compound	space group	case	functional	remark	result	experiment
Al5InN3P3	P3m1	Sb dopant on a P site (next to 3 Al and 1 In), 1 in 12	optB88-vdW	-	electronic density of states near the Fermi level (within about 0.4 eV) 0.102 states/eV per atom	-
Cu6Sr2As5	I4/mmm	neutral Sr self-interstitial, 26-atom cell, from the pure elements	OFR2	doubtful: it includes the strain energy of another functional's geometry	formation energy E_f 1.53 eV	-
beta-KBH4 (001) surface	-	13.0 Å film	HISS	-	E_vac − E_CBM 0.60 eV	-
Ti2La4N4TeS3	Amm2	-	GGA-PBEsol	doubtful: the gap is so narrow that the bands may be inverted	electron band mass 0.21 mₑ	-
SnLa2Se5 (100) surface	Pbam	4.0 Å film	r²SCAN	-	surface formation energy 0.45 J/m²	-
Ga3Rh2Ru (110) surface	P4/mmm	8.5 Å film	HSE06	doubtful: it includes the strain energy of another functional's geometry	surface formation energy 1.82 J/m²	-
Cd3Mg2STe4	Cm	-	PET-OMAD-S (machine-learned potential)	-	atomic volume 31.5 Å3/atom	-
Cu4PtRh (101) surface	P4/mmm	10.5 Å film	AM05	doubtful: it includes the strain energy of another functional's geometry	surface formation energy 2.32 J/m²	-
AuPd14Zr	P4/mmm	neutral antisite Zr on the Pd sublattice (site 5 of 5), 32-atom cell	r2SCAN+rVV10	-	electronic density of states near the Fermi level (within about 0.4 eV) 0.793 states/eV per atom	-
WRh3	P63/mmc	Ta substituting for W, 1 in 6	r²SCAN	-	a-axis lattice constant 5.471 Å; length of lattice vector c 4.350 Å; mean dopant–neighbour distance over the 12 closest atoms 2.728 Å; change in average atomic volume 0.426 %	-
PtZn3	-	(100) film, about 8 Å thick, with Ni for the outermost Pt	GGA-PBEsol	doubtful	E_vac − EF 4.48 eV	-
1T-PdSe2	-	freestanding sheet, 4 layers	HSEsol	-	E_vac − EF 5.30 eV	PdSe2 (puckered pentagonal layered, Pbca): work function 4.88 eV (film, 20 layers, Kelvin probe force microscopy)
MnNiN2	I-42d	Pt substituting for Ni, 1 in 8	rev-vdW-DF2	doubtful: it includes the strain energy of another functional's geometry	substitution energy 1.52 eV	-
CuRh5 (101) surface	P4/mmm	10.4 Å film	HSE06	doubtful: it includes the strain energy of another functional's geometry	surface formation energy 2.38 J/m²	-
In3Al3N4As2	Cm	neutral In vacancy (site 1 of 3), 36-atom cell, from the pure elements	GGA-PBEsol	-	formation energy E_f -0.78 eV	-
Ga2InTe4	I-4	neutral antisite Ga on the In sublattice, 35-atom cell, from the pure elements	MS0	doubtful: it includes the strain energy of another functional's geometry	formation energy E_f 0.03 eV	-
post-perovskite IrCaO3	-	-	HSE06	-	near-EF spin polarization -100 %	-
AlCuMg2 (11-20) surface	P6_3/mmc	10.9 Å film	r²SCAN	-	mean distance to the closest neighbouring atom 2.611 Å; film thickness t from the outermost nuclear positions 9.314 Å; minimum nearest-neighbour distance 2.403 Å	-
RbSO2H	C2/m	Se dopant on an O site (site 2 of 3), 1 in 16	LDA	-	calculated largest energy gap near the Fermi level 2.136 eV; calculated gap between the highest occupied and lowest unoccupied levels 2.136 eV	-
Ta8Au	I4/mmm	-	PET-OMAD-S (machine-learned potential)	-	lowest optical-branch frequency at the BZ center (negative for an imaginary mode) 67.17 cm⁻¹	-
ZrSSe	P2/m	freestanding sheet, 4 layers	r2SCAN+D3(BJ)	-	E_vac − E_CBM 5.40 eV	-
Sn3Ge2Si7	Cm	-	GGA-PBEsol	-	bulk modulus K 70 GPa	-
Sc4Te4Se	C2/m	Br dopant on a Te site (5-fold site), 1 in 12	HSE06	-	substitution energy 0.28 eV	-
alpha-cristobalite GeO2	P41212	Rh substituting for Ge, 1 in 8	WC	-	net spin magnetic moment per cell 1 Bohr magnetons; largest atomic spin magnetic moment 0.601 Bohr magnetons	-